Simulation summary

| Compound | Symmetry | System | Functional | Remark | Result | experiment |
|---|---|---|---|---|---|---|
| zincblende ZnSe (110) | - | 17.9-Å-thick slab | MS2 | - | electron affinity 3.83 eV | electron affinity 4.12 eV ((110) face, photoemission ionisation energy minus band gap) |
| BaSrNb2O6 | P4/mmm | - | GGA-PBE | - | DOS within ~0.4 eV of EF 0.245 states/eV per atom | - |
| La2BiO2 | I4/mmm | (100) surface, 6.1 Å film | r²SCAN | - | WF 2.76 eV | - |
| NbSiC₂ | P3m1 | gallium atom occupying a silicon lattice site (Ga_Si) (site 2 of 4), 8.33% Ga doping | GGA-PBEsol | - | a-axis length 3.220 Å; unit-cell parameter c 21.71 Å; average bond length at the dopant site (4 nearest neighbors) 2.062 Å; volumetric strain based on volume per atom 0.795 % | - |
| CuYOS | R3m | (11-20) surface, 11.4 Å film | r²SCAN | - | electron affinity 2.17 eV | - |
| TiMoAl6 | C2/m | (010) surface, 3.8 Å film | GGA-PBE | - | DOS within ~0.2 eV of EF 1.111 states/eV per atom | - |
| CoCu | P-6m2 | (11-20) surface, 4.9 Å film | GGA-PBEsol | - | WF 4.55 eV | - |
| NaLiAg6I8 | F-43m | - | PBE+D3 | - | mh* (harmonic average over directions) 0.551 m_0 | - |
| InSbSeTe2 | Pm | - | PET-MAD-S 1.6+D3(BJ) (machine-learned potential) | - | ΔHf -0.35 eV atom⁻¹ | - |
| tetradymite-type Bi₂Se₂Te | - | free-standing 2D crystal, 2 ML | PBE+D3(BJ) | - | mean nearest-neighbour distance 2.945 Å; thickness t measured between outermost atomic centres 16.99 Å; average spacing between neighboring layers 9.698 Å | - |
| ScInGa2O6 | R3 | - | PBE0 | - | calculated band gap 5.23 eV | - |
| Ga₄AlAs₅ | Cm | iron atom occupying a gallium lattice site (Fe_Ga) (site 2 of 4), site fraction 1/12 | r²SCAN0 | doubtful: the moment doesn't fit the electron count, so bands are partly filled on this k-mesh | calculated gap between the highest occupied and lowest unoccupied levels 0.000 eV; total spin magnetic moment of the cell 4.5 μB; maximum local spin moment 3.757 μB | - |
| BaAgBi | P63/mmc | neutral Ag vacancy, 24-atom cell, from the pure elements | WC | doubtful: it includes the strain energy of another functional's geometry | formation energy E_f 0.45 eV | - |
| GaTe | - | neutral gallium-site vacancy (V_Ga) in a sheet, supercell of 36 atoms at an in-plane biaxial strain of +2.4% | GGA-PBE | doubtful | WF 5.34 eV | - |
| ZnSiO3 | C2/m | - | GGA-PBE | - | a-axis length 12.30 Å; b-axis lattice constant 2.853 Å; unit-cell parameter c 5.816 Å; density 4.785 g/cm^3; mean nearest-neighbour distance 1.775 Å; β angle of the conventional unit cell 105.7 deg | ZnSiO3 (ilmenite, R-3): density 5.253 g/cm³ (X-ray density, powder X-ray diffraction) |
| Co4GeSi3 | R3 | neutral H interstitial, 32-atom cell, from the pure elements | GGA-PBE | doubtful: it includes the strain energy of another functional's geometry | formation energy E_f 0.77 eV | - |